[GFN1-xTB (tight binding)] ordered Ga₀.₅Al₀.₅As₀.₇₅P₀.₂₅ (Fmm2): bulk modulus = 64 GPa
[r2SCAN+rVV10] PdAs₂ (palladium diarsenide) (I4/mmm) (remark: doubtful: it includes the strain energy of another functional's geometry): energy of formation = 0.03 eV/atom
[LDA] ordered Si₀.₁₂₅Ge₀.₈₇₅ (P4̄3m), phosphorus-for-germanium substitution (P_Ge) (next to 4 Ge), 1 in 56: theoretical gap between filled and empty levels = 0.000 eV
[r2SCAN] Si4Ge3Sn (P3m1), neutral Ge-on-Si antisite (next to 4 Ge), 32-atom cell, from the pure elements (remark: doubtful: it includes the strain energy of another functional's geometry): defect formation energy = -0.07 eV
[r2SCAN+D3(BJ)-ATM] Sb4Se3Te3 (Pm), neutral Te vacancy (site 1 of 6), 40-atom cell, from the pure elements (remark: doubtful: it includes the strain energy of another functional's geometry): defect formation energy = 1.21 eV
[r2SCAN] C1 N1 V2 (P4/mmm), (110) facet, 4.1 Å film: work function = 3.67 eV
[PBEsol] hawleyite (cadmium monosulfide): birefringence (extraordinary less ordinary index) = 0.000; vs observed: CdS (P63mc): size of the birefringence 0.018 (single crystal, at 650 nm)
[PBE+U] cubic perovskite barium zirconium oxide, vanadium-for-zirconium substitution, 1 in 8: net spin moment of the cell = 1 μB, largest spin moment on one atom = 1.116 μB
[HSE06@PBE] Al1 Ga2 P3 (I4̄m2), (100) facet, 3.9 Å film: theoretical smallest direct gap = 2.913 eV
[HSE06] As1 O7 V1 Zn2 (Cm), bromine-for-oxygen substitution (Br_O) (site 3 of 5), 1 in 21: theoretical gap between filled and empty levels = 2.783 eV, net spin moment of the cell = 1 μB, largest spin moment on one atom = 0.976 μB
[HSE06] SnSe2, sheet: theoretical widest gap near the Fermi level = 1.488 eV, theoretical gap between filled and empty levels = 1.488 eV
[PBE+U] Li2 O3 V1 (Cc), (010) facet, 8.5 Å film: ionization energy = 5.05 eV
[PBEsol] Ga1 N3 Y2 (R3): mean electron mass = 0.32 m_e
[PBEsol] Fe1 S1 Sb1 (P2₁/c), (010) facet, 8.8 Å film (remark: doubtful): work function = 4.77 eV
[r2SCAN] Mo1 O12 Re3 (P4/mmm), neutral rhenium interstitial (Reᵢ), 32-atom cell: largest shift of a host atom = 0.690 Å
[LDA] Pb1 Sc2 Zn1 (P4/mmm), (110) facet, 4.9 Å film: density of states within about 0.2 eV of the Fermi level = 0.906 states/eV per atom
[r2SCAN+D3(BJ)] ordered Mg₂Ge₀.₅Si₀.₅O₄ (P3m1), neutral oxygen vacancy (V_O) (site 1 of 4), 28-atom cell, from the pure elements (remark: doubtful: it includes the strain energy of another functional's geometry): defect formation energy = 4.43 eV
[PBEsol] La2SbBi (R-3m): energy of formation = -1.16 eV/atom
[PBE] rock-salt ScSb (Fm-3m), neutral Sc vacancy, 32-atom cell, Sb-rich: defect formation energy = 1.56 eV
[PBEsol] Hg1 S3 Zr1 (R3̄c): volume = 22.2 Å³/atom
[PBE+D4] 2H β-gallium monoselenide, two-dimensional structure, 4 layers: ionization energy = 5.22 eV; vs observed: GaSe (P-6m2): ionisation energy 5.4 eV (ultraviolet photoemission in ultrahigh vacuum)
[r2SCAN+rVV10] BN (boron nitride) (P6̄m2): lattice constant a = 2.500 Å, density = 2.340 g/cm³, mean distance to the nearest neighbour = 1.444 Å, mean spacing of the layers = 3.254 Å; vs observed: a = 2.504, c = 6.674 Å (α-BN, graphite type); BN (cubic, F-43m): density 3.49 g/cm³ (polycrystal, compact pressed at 2440 C, no residual graphitic BN, water immersion)
[HSE06@PBE] ordered Ba₀.₅Sr₀.₅F₂ (R3̄m): theoretical band gap = 8.58 eV
[PET-MAD-S 1.6 (machine-learned potential)] ordered In₀.₅Ga₀.₅Sb₀.₂₅As₀.₇₅ (R3m), neutral antisite arsenic on the indium sublattice (As_In) (next to 3 As and 1 Sb), 32-atom cell, from the pure elements: defect formation energy = 1.74 eV